Computed values

r²SCAN gives vanadium monosulfide(11-20) surface [P-6m2] (film thickness 6.2 Å) (remark: doubtful) a calculated bandgap energy of 0.00 eV.
HISS+SOC gives SrPbSe2 [P4/mmm] a calculated smallest direct gap of 0.574 eV and a hole conductivity effective mass (directional harmonic mean) of 0.096 m₀.
HISS gives TiMoSiGe [Pmm2] a density of states N(E) averaged over approximately E_F ± 0.4 eV of 0.420 states/eV per atom.
r²SCAN predicts that Sr2NiH5(100) surface [I4mm] (film thickness 5.2 Å) has an E_vac − E_F of 1.99 eV.
r2SCAN+D3(BJ)-ATM predicts that ZnAlPS(11-20) surface [R3m] (film thickness 5.7 Å) has a calculated bandgap energy of 1.50 eV.
r²SCAN predicts that SrCuP(11-20) surface [P-6m2] (film thickness 10.1 Å) has an E_surf of 0.99 J/m².
HISS gives a free-standing 2D crystal of Sn2HfF8 [C2/m] (thickness of 2 layers) a calculated smallest direct gap of 6.062 eV.
r²SCAN gives antimony-site tin in La2AsSb [R-3m] (substituted fraction x = 1/7) an energy of substitution of 1.92 eV.
Experimentally, undoped CrSbSe3 (Pnma) has a band gap of 0.7 eV (polycrystal, resistivity against temperature). HISS predicts that Ti substituting for Cr in CrSbSe3 [Pnma] (1 in 8) (remark: doubtful) has a calculated largest energy gap near the Fermi level of 1.604 eV.
r2SCAN+SOC predicts that silicon-site gallium in LuAuSi [P-6m2] (substituted fraction x = 1/8) has a density of states N(E) averaged over approximately E_F ± 0.4 eV of 0.164 states/eV per atom.
r²SCAN predicts that Y2ZnAl [Fm-3m] has a cell volume per atom of 23.2 Å3/atom.
r²SCAN predicts that the (001) surface of Sc6FeZn5 [Immm] (6.9 Å film) has an E_surf of 1.41 J/m².